Task: estimate the r²SCANh result for MoF5 [#12].
Answer: volume 14.7 Å³ per atom
As measured, it has a volume of 14.65 Å³/atom (diffraction).

Q: What does HSE06+D3 give for Pb4Ga4GeS12 [#114]?
A: The volume is 22.5 Å³ per atom.
In the lab, it shows a volume of 23.43 Å³/atom (293 K, diffraction).

Q: What does LAK give for full-Heusler Ni2HfSn?
A: The volume is 15.7 Å³ per atom.
In experiments on it, the volume is 15.19 Å³/atom (diffraction).

Task: estimate the revTPSS result for phenakite (Be2SiO4).
Answer: volume 8.9 Å³ per atom
Experiment gives Be2SiO4 (R-3) a volume of 8.85 Å³/atom (diffraction).

Task: estimate the LAK result for ICl [#14].
Answer: volume 35.7 Å³ per atom
Measurements on it find a volume of 35.72 Å³/atom (diffraction).

Q: What does revTPSS give for CoP2 [#14]?
A: The volume is 12.7 Å³ per atom.

Q: What does AM05 give for MnGeO3 [#61]?
A: The volume is 12.2 Å³ per atom.
When it is measured, the volume is 12.20 Å³/atom (diffraction).

Task: estimate the r²SCANh result for anglesite (PbSO4) [Pnma].
Answer: volume 13.3 Å³ per atom

Task: estimate the r²SCAN+rVV10 result for skutterudite CeRu4Sb12.
Answer: volume 23.6 Å³ per atom

Task: estimate the PBE0 result for BaEr2ZnO5 [#62].
Answer: volume 13.5 Å³ per atom
Measurements on it find a volume of 13.70 Å³/atom (diffraction).

Task: estimate the DFT-r2SCAN result for LiF.
Answer: volume 7.9 Å³ per atom
As measured, it has a volume of 8.17 Å³/atom (diffraction).

Q: What does vdW-DF2 give for Mo5Ge3 [#193]?
A: The volume is 16.6 Å³ per atom.

Task: estimate the DFT-HSE06 result for Ba6BiB3S12 [#14].
Answer: volume 26.1 Å³ per atom
Experimentally, Ba6BiB3S12 (P21/c) has a volume of 25.68 Å³/atom (293 K, diffraction).

Task: estimate the vdW-DF3-opt2 result for 1T-TiTe2 [P-3m1].
Answer: volume 26.3 Å³ per atom
As measured, it has a volume of 26.76 Å³/atom (diffraction).

Task: estimate the DFT-HSE06 result for KBiSe2 [#166].
Answer: volume 30.5 Å³ per atom
Experiment gives it a volume of 30.22 Å³/atom (298 K, diffraction).

Task: estimate the revPBE result for corundum-type Ti2O3 [R-3c].
Answer: volume 10.7 Å³ per atom
Experiment gives it a volume of 10.53 Å³/atom (diffraction).

Task: estimate the DFT-r2SCAN result for Mg2GeSe4 [#62].
Answer: volume 24.1 Å³ per atom

Q: What does r²SCANh give for Sr2SnS3F2 [#62]?
A: The volume is 21.0 Å³ per atom.
Experiment gives Sr2SnS3F2 (Pnma) a volume of 20.79 Å³/atom (diffraction).

Task: estimate the vdW-DF3-opt2 result for YCu [#221].
Answer: volume 20.5 Å³ per atom

Task: estimate the SCAN result for NaOsO3 [Pnma].
Answer: volume 10.7 Å³ per atom

Q: What does DFT (LDA) give for Na2MoO4 [Fd-3m]?
A: The volume is 12.6 Å³ per atom.
As measured, Na2MoO4 (Fd-3m) has a volume of 13.50 Å³/atom (298 K, diffraction).

Q: What does SCAN give for Na2SrGeS4 [#161]?
A: The volume is 23.0 Å³ per atom.
In experiments on it, the volume is 23.15 Å³/atom (296 K, diffraction).

Task: estimate the r²SCAN-L result for Hg3AsS4Cl [#186].
Answer: volume 25.3 Å³ per atom

Task: estimate the PET-OMat (a learned potential that was trained on PBE), at its own relaxed structure and not DFT's result for Sc5Sn3 [P63/mcm].
Answer: volume 23.6 Å³ per atom
Experimentally, Sc5Sn3 (P63/mcm) has a volume of 22.85 Å³/atom (diffraction).

Q: What does PBE0 give for pyrite-type MnSe2 [Pa-3]?
A: The volume is 22.4 Å³ per atom.
When it is measured, the volume is 22.02 Å³/atom (diffraction).

Task: estimate the r²SCAN+rVV10 result for double perovskite Ca2AlNbO6.
Answer: volume 11.0 Å³ per atom

Q: What does vdW-DF-cx give for NaInSe2 [#166]?
A: The volume is 24.1 Å³ per atom.
Measurements on it find a volume of 23.79 Å³/atom (diffraction).

Q: What does AM05 give for 211 MAX phase Nb2AlC?
A: The volume is 14.3 Å³ per atom.

Q: What does HSE06+D3 give for L12 FeNi3 [Pm-3m]?
A: The volume is 10.8 Å³ per atom.
In the lab, FeNi3 (Pm-3m) shows a volume of 11.14 Å³/atom (diffraction).

Task: estimate the DFT (LDA) result for HgIn2Se4 [I-4].
Answer: volume 27.0 Å³ per atom
Experimentally, it has a volume of 28.00 Å³/atom (diffraction).

Task: estimate the r²SCAN+rVV10 result for Y2C electride.
Answer: volume 22.9 Å³ per atom
When Y2C (R-3m) is measured, the volume is 22.71 Å³/atom (diffraction).

Q: What does DFT-PBEsol give for green phase BaTm2CuO5?
A: The volume is 12.9 Å³ per atom.
In experiments on it, the volume is 13.39 Å³/atom (diffraction).